First-principles data

Cs2Ca3Br8 (C2/m) was studied in r2SCAN+rVV10, where its mean atomic volume equals 40.1 Å3/atom.
Zn3MnS4 (I-42m) was studied in r2SCAN+rVV10, where its mean atomic volume equals 19.9 Å3/atom.
Within DFT (r2SCAN), Li2Ti3O7 (P21/m) is found to have a mean atomic volume of 10.9 Å3/atom.
When Li3Ga(BO3)2 (P-1) is measured, the volume is 9.46 Å³/atom (diffraction). Within DFT (r2SCAN), Li3Ga(BO3)2 (P-1) is found to have a mean atomic volume of 9.7 Å3/atom.
Hf5Ga2C3 (R-3m) was studied in DFT (r2SCAN), where its mean atomic volume equals 15.5 Å3/atom.
In experiments on AuSe (C2/m), the volume is 23.02 Å³/atom (diffraction). AuSe (C2/m) was studied in DFT (r2SCAN), where its mean atomic volume equals 25.1 Å3/atom.
When KSiH3 (Pnma) is measured, the volume is 16.26 Å³/atom (diffraction). Within r2SCAN+rVV10, β-KSiH3 (Pnma) is found to have a mean atomic volume of 15.4 Å3/atom.
When MgI2 (P-3m1) is measured, the volume is 34.18 Å³/atom (150 K, diffraction). Within r2SCAN+rVV10, CdI2-type magnesium iodide (P-3m1) is found to have a mean atomic volume of 34.3 Å3/atom.
Within DFT (r2SCAN), Mg2RuO4 (P4122) is found to have a mean atomic volume of 10.8 Å3/atom.
Within DFT (r2SCAN), Ti4PdCu (Cmmm) is found to have a mean atomic volume of 15.7 Å3/atom.
Measurements on ZrP2 (Pnma) find a volume of 16.69 Å³/atom (diffraction). zirconium diphosphide (ZrP2) (Pnma) was studied in DFT (r2SCAN), where its mean atomic volume equals 16.9 Å3/atom.
ordered Hf0.75Ti0.25N (R-3m) was studied in DFT (PBEsol), where its mean atomic volume equals 10.9 Å3/atom.
In the lab, Fe2AlB2 (Cmmm) shows a volume of 9.28 Å³/atom (diffraction). Fe2AlB2 MAB phase was studied in DFT (r2SCAN), where its mean atomic volume equals 9.1 Å3/atom.
As measured, Ir (Fm-3m) has a volume of 14.15 Å³/atom (diffraction). Within DFT (r2SCAN), fcc iridium is found to have a mean atomic volume of 14.2 Å3/atom.
Within DFT (r2SCAN), Zr6Os7Ga16 (Fm-3m) is found to have a mean atomic volume of 16.3 Å3/atom.
LiGdBr (P-3m1) was studied in r2SCAN+rVV10, where its mean atomic volume equals 28.0 Å3/atom.
In experiments on Ba5P4 (Pnma), the volume is 32.10 Å³/atom (diffraction). Within DFT (r2SCAN), Ba5P4 (Cmce) is found to have a mean atomic volume of 32.9 Å3/atom.
Hf3Si2 (P4/mbm) (non-spin-polarized) was studied in DFT (r2SCAN), where its mean atomic volume equals 17.9 Å3/atom.
Within DFT (r2SCAN), Mn3Co4Si (Im-3m) is found to have a mean atomic volume of 11.2 Å3/atom.
Within DFT (r2SCAN), HfPd2Cu (I4/mmm) is found to have a mean atomic volume of 15.2 Å3/atom.
FeAlGe (Fddd) was studied in DFT (r2SCAN), where its mean atomic volume equals 14.2 Å3/atom.
Ti3O4 (I4/mmm) was studied in DFT (r2SCAN), where its mean atomic volume equals 9.9 Å3/atom.
Sr2SiS4 (P21/m) was studied in DFT (r2SCAN), where its mean atomic volume equals 24.6 Å3/atom.
MnAl3 (Cmcm) was studied in DFT (r2SCAN), where its mean atomic volume equals 14.6 Å3/atom.